{"compound": "PtS2Cl2", "space_group": "#12", "system": "2D form, 2-layer-thick film", "method": "r2SCAN+D3(BJ)", "E_vac − E_CBM [eV]": 6.19}
{"compound": "ScTiNi", "space_group": "#189", "system": "Hf_Ti, 1/9 substitution", "method": "AM05", "remark": "doubtful: it includes the strain energy of another functional's geometry", "ΔE_sub [eV]": 0.05}
{"compound": "Ta8W", "space_group": "#139", "system": "neutral V_Ta (14-fold site), 27-site supercell, μ_W at the W-rich limit", "method": "r2SCAN+D3(BJ)-ATM", "formation energy E_f [eV]": 4.00}
{"compound": "Sr6PdZn", "space_group": "#163", "method": "LDA", "N(E) within ~0.4 eV of EF [states/eV per atom]": 0.926}
{"compound": "holmium nickel borocarbide (100) surface", "space_group": "#139", "system": "t_film = 5.2 Å", "method": "PBEsol", "calculated Eg [eV]": 0.00, "measured": "bulk HoNi2B2C (I4/mmm): band gap = 0 eV (a metal, no gap)"}
{"compound": "NaTeAsO5", "space_group": "#2", "method": "r2SCAN", "onset energy of strong light absorption (abs. coeff. 10/μm) [eV]": 4.128, "reflectivity R(λ = 589 nm) [%]": 10.92, "n at 589 nm": 1.987, "imaginary refractive index (589 nm)": 0.000, "n at 193 nm": 1.895, "imaginary refractive index (193 nm)": 1.086}
{"compound": "Ca2AgAu3Ge2S4Se4", "space_group": "#3", "method": "PBEsol+D3(BJ)", "remark": "doubtful: it includes the strain energy of another functional's geometry", "mixing energy relative to CaAu2GeS2Se2 and CaAg2GeS2Se2 in the C2 structure [meV per atom]": 7.672}
{"compound": "ZrPtZnIn", "system": "thin film exposing the (110) face, ~9 Å thick, outermost In replaced by Sn", "method": "PBEsol", "mean NN distance [angstrom]": 2.745, "thickness excluding van der Waals radii [angstrom]": 8.009, "distance from a substituted site to the nearest host atom in the film [angstrom]": 2.870}
{"compound": "ordered Sn0.4Ge0.6Se0.2Te0.8 (11-20) surface", "space_group": "#160", "system": "t_film = 4.3 Å", "method": "PBEsol", "surface formation energy [J/m2]": 0.27}
{"compound": "Mn3WO6", "space_group": "R-3", "system": "neutral Mn vacancy, 40-atom cell, from the pure elements", "method": "PBEsol", "remark": "not the ground state", "formation energy E_f [eV]": 0.14}
{"compound": "Ti2Ru3Sb2", "space_group": "#160", "method": "SevenNet-0 (machine-learned potential)", "formation energy [eV atom⁻¹]": -0.57}
{"compound": "Y3TiGa12", "space_group": "#123", "system": "neutral N_i, 32-atom host supercell, chemical potentials taken from the elemental phases", "method": "HSE06", "remark": "doubtful: it includes the strain energy of another functional's geometry", "formation energy E_f [eV]": 0.82}
{"compound": "ordered YSc1.5In0.5N3", "space_group": "#10", "system": "C_N (next to 4 Sc and 2 Y), 1/12 substitution", "method": "r2SCAN+D3(BJ)", "ΔE_sub [eV]": 4.12}
{"compound": "L10 MnNi", "space_group": "P4/mmm", "method": "PBEsol", "average volume per atom [Å3/atom]": 11.8, "measured": "volume = 11.89 Å³/atom (diffraction)"}
{"compound": "ordered In0.5Ga0.5P0.5Sb0.5", "space_group": "#8", "system": "neutral V_Ga (next to 3 P and 1 Sb), 36-atom host supercell, chemical potentials taken from the elemental phases", "method": "LDA", "remark": "doubtful: it includes the strain energy of another functional's geometry", "formation energy E_f [eV]": 3.15}
{"compound": "Ga4NP2As", "space_group": "Cm", "method": "HSE06", "calculated smallest valence-to-conduction band gap at the same k-point [eV]": 0.457}
{"compound": "HfNbNiSi2", "space_group": "#12", "method": "r2SCAN", "a-axis length [angstrom]": 9.493, "cell length b [angstrom]": 3.819, "cell parameter along the c axis [angstrom]": 9.279, "density [g/cm3]": 8.668, "mean NN distance [angstrom]": 2.413, "lattice angle β of the conventional cell [deg]": 118.4}
{"compound": "PtNb2S6", "system": "neutral V_Nb in a sheet, calculated in a cell of 27 atoms", "method": "HSE03", "work function φ [eV]": 5.18}
{"compound": "La2PdGe2", "space_group": "C2/m", "method": "HSE06", "remark": "doubtful: it includes the strain energy of another functional's geometry", "formation energy [eV atom⁻¹]": -1.06}
{"compound": "Ge7C", "space_group": "#44", "system": "neutral V_Ge (site 1 of 7), 32-site supercell, μ_Ge at the Ge-rich limit", "method": "LDA", "remark": "doubtful: it includes the strain energy of another functional's geometry", "formation energy E_f [eV]": 2.37}
{"compound": "SiBiTe3", "system": "Ge substituting for Bi in a sheet, 1 in 6", "method": "sX-LDA", "remark": "doubtful", "work function φ [eV]": 5.52}
{"compound": "ordered TaMoS1.5Se2.5", "space_group": "#156", "method": "r2SCAN+rVV10", "a-axis length [angstrom]": 3.332, "cell parameter along the c axis [angstrom]": 25.51}
{"compound": "ordered Sn0.5Ge0.5O2 (001) surface", "space_group": "#47", "system": "t_film = 9.8 Å", "method": "optB86b-vdW", "ionization potential (IP) [eV]": 6.86}
{"compound": "Na2YBiTe4", "space_group": "#10", "system": "Sn_Bi, 1/4 substitution", "method": "MS0", "remark": "doubtful: it includes the strain energy of another functional's geometry", "ΔE_sub [eV]": 0.40}
{"compound": "SrSnSeTe", "space_group": "#25", "method": "HSE06", "calculated maximum bandgap in the neighbourhood of the Fermi energy [eV]": 0.867, "calculated ε(lowest unoccupied) − ε(highest occupied) [eV]": 0.867}
{"compound": "molybdenum nitride trichloride", "space_group": "#2", "system": "neutral V_Cl (site 4 of 6), calculated in a cell of 40 atoms", "method": "r2SCAN+rVV10", "remark": "doubtful: the result may have an error that comes from the set-up or the analysis", "maximum local spin moment [Bohr magnetons]": 0.318}
{"compound": "ordered Hf0.5Zr0.5CoNiIn", "space_group": "#115", "method": "r2SCAN", "average volume per atom [Å3/atom]": 15.5}
{"compound": "ZrV3Mo2N6", "space_group": "#156", "method": "r2SCAN", "N(E) within ~0.4 eV of EF [states/eV per atom]": 0.516}
{"compound": "La2AlSi (010) surface", "space_group": "#38", "system": "t_film = 6.7 Å", "method": "HISS+SOC", "remark": "doubtful: it includes the strain energy of another functional's geometry", "surface formation energy [J/m2]": 1.24}
{"compound": "RbMgP", "space_group": "P4/nmm", "method": "TPSS", "mh* (harmonic average over directions) [mₑ]": 0.750}
{"compound": "rhodium monoarsenide (100) surface", "space_group": "#62", "system": "t_film = 8.4 Å", "method": "HSE06", "N(E) within ~0.2 eV of EF [states/eV per atom]": 0.344}
{"compound": "CuAl2-type Ta2Ni", "system": "Ge_Ni, 12.5% Ge doping", "method": "r2SCAN", "a-axis length [angstrom]": 6.206, "cell parameter along the c axis [angstrom]": 4.865, "average distance from the dopant site to its 10 nearest neighbors [angstrom]": 2.639, "change in cell volume per atom [%]": 1.040}